DFT results

Calculations on TaRu5 in P-62m with DFT (r2SCAN) yield a ħω_p (intraband, unscreened) of 5.01 eV, a minimum unscreened plasma energy over polarizations of 4.84 eV, an energy of the lowest-lying plasmon of 11.20 eV, a plasmonic figure of merit −ε′/ε″ at 633 nm of 0.25, a solar absorptance of an opaque sample of 28 % and a visible transmittance T_vis at a film thickness of 10 nm of 9 %.

With DFT (r2SCAN), we obtain for Rb5Hg3F12 in P-62m a minimum Hg–F interatomic distance of 2.14 angstrom and a minimum Rb–F interatomic distance of 2.75 angstrom.

With DFT (r2SCAN), we obtain for CaFeSi in P4/nmm an imaginary dielectric function ε2 (interband only) at 3 eV of 10 and an imaginary dielectric function ε2 (interband only) at 5 eV of 6.2.

With DFT (r2SCAN), we obtain for Sr3Cu4Al2 in C2/m an elastic constant C44 of 35.6 GPa, an elastic constant C55 of 18.8 GPa, an elastic constant C66 of 18.6 GPa, an elastic constant C15 of -12.3 GPa, an elastic constant C25 of 2.9 GPa and an elastic constant C35 of -1.9 GPa.

Calculations on Ti2In5 in P4/mbm with DFT (r2SCAN) yield a calculated energy band gap of 0.00 eV. When Ti2In5 (P4/mbm) is measured, the band gap is 0 eV (metallic, no gap).

Calculations on KMoO2F3 in Imma with DFT (r2SCAN) yield a minimum Mo–O interatomic distance of 1.69 angstrom, a minimum Mo–F interatomic distance of 1.92 angstrom and a minimum K–O interatomic distance of 2.73 angstrom.

Calculations on Cu3Ag5 in P4mm with DFT (r2SCAN) yield a small-sphere absorption in water over the 400–700 nm range of 35 μm²/μm³ and a small-sphere absorption in water over the 700–1350 nm range of 0.63 μm²/μm³.

Calculations on Ti2NbFe in P4/mmm with DFT (r2SCAN) yield a Vzz(Ti) of 0.68 ×10²¹ V/m², an asymmetry parameter of the electric field gradient at Ti of 0.00, a Ti NQCC (absolute value) of 4.08 MHz, a highest Ti NQR frequency of 0.874 MHz, a Vzz(Nb) of -1.27 ×10²¹ V/m² and an asymmetry parameter of the electric field gradient at Nb of 0.00.